{"formula": "rock-salt CdS", "sg": "Fm-3m", "xc": "HSE06", "theoretical min. direct gap [eV]": 2.88, "lab value": "CdS (P63mc): band gap 2.5 eV"}
{"formula": "ThSiS4", "sg": "I41/amd", "xc": "HSE06", "theoretical min. direct gap [eV]": 2.74, "theoretical band gap in the presence of spin-orbit coupling [eV]": 2.59}
{"formula": "InGaN2", "sg": "P-4m2", "xc": "HSE06", "theoretical min. direct gap [eV]": 0.99, "theoretical band gap in the presence of spin-orbit coupling [eV]": 0.99, "lab value": "In0.5Ga0.5N (alloy, wurtzite, P63mc): band gap 1.75 eV (film, 295 K, optical absorption)"}
{"formula": "NiCrP2S6", "sg": "P21", "xc": "HSE06", "theoretical min. direct gap [eV]": 1.13}
{"formula": "SrNdGaO4", "sg": "P4/nmm", "xc": "HSE06", "remark": "4f levels left out", "theoretical min. direct gap [eV]": 3.33, "theoretical band gap in the presence of spin-orbit coupling [eV]": 3.12}
{"formula": "BaCaSiO4", "sg": "P212121", "xc": "PBE0", "theoretical min. direct gap [eV]": 7.51, "ρ [g/cm^3]": 4.56, "energy relative to the most stable decomposition products [meV atom⁻¹]": 26}
{"formula": "Na2BiSbSe4", "sg": "Imma", "xc": "HSE06", "theoretical min. direct gap [eV]": 1.84}
{"formula": "kappa-Ga2O3", "sg": "Pna21", "xc": "HSE06", "theoretical min. direct gap [eV]": 4.29, "theoretical band gap in the presence of spin-orbit coupling [eV]": 4.28, "ρ [g/cm^3]": 6.12, "energy relative to the most stable decomposition products [meV atom⁻¹]": 21, "lab value": "smallest direct gap 5.0 eV (ε (κ)), band gap 4.9 eV (κ); Ga2O3 (α (corundum type), R-3c): density 6.4762 g/cm³ (297 K, X-ray density)"}
{"formula": "HgCd2BeO4", "sg": "Pmn21", "xc": "HSE06", "theoretical min. direct gap [eV]": 1.28, "theoretical band gap in the presence of spin-orbit coupling [eV]": 1.27}
{"formula": "Au2TeCl6", "sg": "C2/m", "xc": "HSE06", "theoretical min. direct gap [eV]": 2.76}
{"formula": "V3(PO4)2", "sg": "P21/c", "xc": "HSE06", "theoretical min. direct gap [eV]": 3.89, "ρ [g/cm^3]": 3.76, "energy relative to the most stable decomposition products [meV atom⁻¹]": 30}
{"formula": "Mg4CdZnTe2Se4", "sg": "P21", "xc": "HSE06", "theoretical min. direct gap [eV]": 2.19, "theoretical band gap in the presence of spin-orbit coupling [eV]": 2.09}
{"formula": "Ga6Sb5Se6", "sg": "P2", "xc": "HSE06", "theoretical min. direct gap [eV]": 1.36, "theoretical band gap in the presence of spin-orbit coupling [eV]": 1.12}
{"formula": "Mg2ZnTe3", "sg": "C2/m", "xc": "r2SCAN+rVV10", "theoretical min. direct gap [eV]": 2.08}
{"formula": "BeSb2", "sg": "C2/c", "xc": "HSE06", "theoretical min. direct gap [eV]": 0.71, "theoretical band gap in the presence of spin-orbit coupling [eV]": 0.40}
{"formula": "PrPaO4", "sg": "Pbcm", "xc": "HSE06", "remark": "4f levels left out", "theoretical min. direct gap [eV]": 4.59}
{"formula": "NaLa(O2)2", "sg": "Pc", "xc": "HSE06", "theoretical min. direct gap [eV]": 5.30}
{"formula": "NaRhSi2O6", "sg": "C2/c", "xc": "r2SCAN", "theoretical min. direct gap [eV]": 2.11}
{"formula": "NaTeO3F", "sg": "P21/c", "xc": "HSE06", "theoretical min. direct gap [eV]": 4.20, "theoretical band gap in the presence of spin-orbit coupling [eV]": 4.20}
{"formula": "Li2BiTaO6", "sg": "R3", "xc": "HSE06", "theoretical min. direct gap [eV]": 3.28, "theoretical band gap in the presence of spin-orbit coupling [eV]": 3.14}
{"formula": "RbBa2Sr2Ca2H5S4", "sg": "C2/m", "xc": "HSE06", "theoretical min. direct gap [eV]": 3.50}
{"formula": "Be9C3N2", "sg": "Pnnm", "xc": "HSE06", "theoretical min. direct gap [eV]": 2.42}
{"formula": "Zn2SeS", "sg": "P-4m2", "xc": "HSE06", "theoretical min. direct gap [eV]": 2.68, "theoretical band gap in the presence of spin-orbit coupling [eV]": 2.58, "ρ [g/cm^3]": 4.67, "energy relative to the most stable decomposition products [meV atom⁻¹]": 11}
{"formula": "SiB12C2", "sg": "Cm", "xc": "HSE06", "theoretical min. direct gap [eV]": 3.43}
{"formula": "CuBe2AlTe4", "sg": "Pmn21", "xc": "HSE06", "theoretical min. direct gap [eV]": 2.54}
{"formula": "LaAg2AlS4", "sg": "I222", "xc": "r2SCAN", "theoretical min. direct gap [eV]": 0.99}
{"formula": "Pb2BeSi2O7", "sg": "C2/c", "xc": "HSE06", "theoretical min. direct gap [eV]": 4.57}
{"formula": "LiLa3SnTe3", "sg": "Cc", "xc": "HSE06", "theoretical min. direct gap [eV]": 0.31}
{"formula": "La2Se2S", "sg": "Pnma", "xc": "HSE06", "theoretical min. direct gap [eV]": 1.39, "theoretical band gap in the presence of spin-orbit coupling [eV]": 1.33}
{"formula": "CoSc2O4", "sg": "Pnma", "xc": "r2SCAN+U", "theoretical min. direct gap [eV]": 3.50}
{"formula": "Li3CuS2", "sg": "Ibam", "xc": "HSE06", "theoretical min. direct gap [eV]": 3.11, "ρ [g/cm^3]": 2.56, "energy relative to the most stable decomposition products [meV atom⁻¹]": -4}
{"formula": "ordered Hg0.5Cd0.5P2", "sg": "P21/c", "xc": "HSE06", "theoretical min. direct gap [eV]": 1.03, "theoretical band gap in the presence of spin-orbit coupling [eV]": 1.04}